DFT-PBEsol gives CuRh3 [Pm-3m] a GH of 108.3 GPa, an isotropic Young's modulus in the Voigt–Reuss–Hill (VRH) scheme of 284.7 GPa, a highest Gamma-point phonon wavenumber of the calculated cell of 234.7 cm^-1, a direction-averaged Drude plasma frequency of 6.258 eV, a directionally averaged resistivity–mean free path product of 4.798 10⁻¹⁶ Ω m² and a mixing energy relative to Rh and Cu in the Fm-3m structure of 118.5 meV per atom. DFT-r2SCAN predicts that Pb3Se2Te [C2/c, monoclinic] has a formation enthalpy of -0.61 eV per atom. PET-MAD-S 1.6 (machine-learned potential) gives a Cl substitutional on Se (next to 3 Ta) in TaMoSe4 [P-6m2, hexagonal] (1 out of 16) (remark: doubtful: it includes the strain energy of another functional's geometry) a substitution energy of -0.80 eV. PBE+D3 gives the ordered AlP0.5As0.5 (11-20) surface [R3m, rhombohedral] (11.9 Å thick film) (remark: doubtful: it includes the strain energy of another functional's geometry) an E_surf of 0.96 J/m^2. DFT-PBEsol gives the SnSeTe (11-20) surface [P3m1, trigonal] (4.1 Å thick film) an E_surf of 0.39 J/m^2. As measured, LaTe (Fm-3m) has a formation enthalpy of -279.2 kJ/mol (298 K, Knudsen effusion mass spectrometry). DFT-PBEsol gives rock-salt LaTe [Fm-3m] a formation enthalpy of -1.60 eV per atom. MACE-MPA-0 (machine-learned potential) gives Zr2HfTiO8 [Immm, orthorhombic] a formation enthalpy of -3.43 eV per atom. optB88-vdW predicts that a neutral Zr monovacancy (site 1 of 3) in HfZr5N6 [P-6m2, hexagonal] (pure-element reservoirs, 36-atom supercell) (remark: doubtful: it includes the strain energy of another functional's geometry) has a defect formation energy of 4.18 eV. optB88-vdW gives a Sb substitutional on S in RbLiS [P4/nmm, tetragonal] (1 out of 8) a calculated largest spacing between adjacent energy levels near the Fermi level of 1.881 eV and a calculated HOMO-LUMO energy gap ΔEHL of 0.000 eV. BLYP gives a neutral Hf interstitial in Y2HfSiO7 [Cm, monoclinic] (pure-element reservoirs, 33-atom supercell) (remark: doubtful: it includes the strain energy of another functional's geometry) a defect formation energy of 5.12 eV. DFT-PBEsol gives a Li substitutional on Zn in Zn2C [Pnnm, orthorhombic] (1 out of 16) a substitution energy of -0.63 eV. DFT-PBE predicts that ordered NbAs0.25P0.75 [Cm, monoclinic] has a formation enthalpy of -0.94 eV per atom. SCAN predicts that Sc2AlGaO6 [Cm, monoclinic] (remark: doubtful) has a directional harmonic mean hole mass ⟨1/mh*⟩⁻¹ of 2.761 m0. Measurements on MgWO4 (P2/c) find a band gap of 4.95 eV (77 K, excitation threshold of thermally stimulated luminescence). PBE0@PBE predicts that magnesium tungsten oxide (MgWO4) [I41/amd, tetragonal] has a calculated smallest direct gap of 6.878 eV. DFT-PBEsol gives the AlInGa4P4As2 (010) surface [Cm, monoclinic] (5.9 Å thick film) an E_vac − E_VBM of 5.29 eV. Measurements on bulk ZnS (zincblende, F-43m) find a band gap of 3.68 eV (300 K). DFT-HSE06 gives the (11-20) surface of 9R-ZnS [R3m] (3.7 Å film) a calculated smallest direct gap of 4.287 eV. DFT-PBEsol gives In2Ga2AsN3 [Fmm2, orthorhombic] a mean N–neighbor distance (4 nearest neighbors) of 2.103 Å. revPBE predicts that the (111) surface of Fe3Ge [Pm-3m] (6.2 Å film) has a magnetic moment of 1.68 μB/atom. rev-vdW-DF2 gives the TiTaNbC3 (010) surface [Imm2, orthorhombic] (6.7 Å thick film) a work function φ of 3.77 eV. r2SCAN+rVV10 gives a N substitutional on O in PbSb2O6-type calcium metaantimonate (16.7% N-doped) a net μ_spin per cell of 1 Bohr magnetons and a largest local magnetic moment (spin contribution) of 0.617 Bohr magnetons. SevenNet-l3i5 (machine-learned potential) gives a H substitutional on O in copper(II) oxide (CuO) [P42/mmc, tetragonal] (1 out of 16) a substitution energy of 2.02 eV. In the lab, bulk YTaO4 (C2/c) shows a band gap of 5.0 eV (transmittance). DFT-PBEsol gives the (010) surface of YTaO4 [P2/c] (16.1 Å film) a calculated smallest direct gap of 4.310 eV. HSE06@PBE gives Li2TaNbS6 [R3, rhombohedral] a calculated band gap Eg of 1.75 eV. DFT-r2SCAN predicts that CoRhAgCu [P1] (remark: doubtful: it includes the strain energy of another functional's geometry) has an excess enthalpy over a mechanical mixture of Cm Co2AgCu and Cm Rh2AgCu of -49.21 meV per atom. DFT-PBEsol gives the BC8 germanium (110) surface (film thickness: 9.8 Å, termination: H) an excess energy per unit surface area vs. the bulk and free H2 molecules of 0.427 J/m^2. DFT-r2SCAN gives the PtCu2 (010) surface [P21/m, monoclinic] (5.4 Å thick film) an average distance from each atom to its closest neighbor of 2.501 Å, a z_max − z_min of the slab's atomic positions of 3.944 Å and a minimum interatomic distance of 2.481 Å. DFT-PBEsol predicts that the (010) surface of alpha-SnS [Pnma] (10.1 Å film) (remark: doubtful: this method may have relaxed the cell to another structure than the given one) has an E_surf of 0.46 J/m^2. DFT-PBE predicts that the (110) surface of Mn2GaAl [Pmmm] (10.9 Å film) has an average distance from each atom to its closest neighbor of 2.617 Å, a z_max − z_min of the slab's atomic positions of 9.079 Å and a minimum interatomic distance of 2.606 Å. Measurements on SnSe (Pnma) find a work function of 3.9 eV. DFT-r2SCAN gives the NaCl-type tin monoselenide (110) surface (6.3 Å thick film) (remark: doubtful) a work function φ of 4.19 eV. DFT (LDA) gives the LaSO (110) surface [Cmce, orthorhombic] (10.7 Å thick film) an E_vac − E_VBM of 3.59 eV. DFT-PBEsol predicts that Pb2SnGeCl8 [P2/m, monoclinic] (remark: doubtful: the cell and its end members may not have kept one structure) has an excess enthalpy over a mechanical mixture of R-3m PbSnCl4 and R-3m PbGeCl4 of 2.500 meV per atom. DFT (LDA) predicts that the ordered Ga0.5Al0.5Sb (11-20) surface [R3m, rhombohedral] (6.5 Å thick film) has a work function φ of 5.00 eV.